rock-salt BaSe (#225) by HSE06@PBE => computed band-gap energy 2.69 eV [expt.: band gap 3.6 eV]
trigonal Ga4TeSe2S (#156), under uniaxial strain of +1% in the [11-20] direction by PBE+D3(BJ) => mean atomic volume 25.3 Å3/atom
tetragonal ZrPdSi2 (#123) by PET-OMat-S (machine-learned potential) => bulk elastic modulus 135 GPa
trigonal Pt4AlTlP3I3 (#156), under uniaxial strain of -1.5% in the [0001] direction by DFT (PBEsol) => mean atomic volume 21.3 Å3/atom
delta-TiN, (110) biaxial strain, ε = -1.5% by DFT-LDA => mean atomic volume 8.9 Å3/atom [expt.: unstrained TiN (Fm-3m): volume 9.51 Å³/atom (diffraction)]
HfSe2, 2D slab by WC => VBM depth below vacuum 5.69 eV
cubic Laves phase SrRh2 by r2SCAN meta-GGA => density of states within about 0.2 eV of the Fermi energy 1.065 states/eV per atom
triclinic SiGeO4 (#1), pressure: 4 GPa by r2SCAN meta-GGA => relative volume change -22.44 %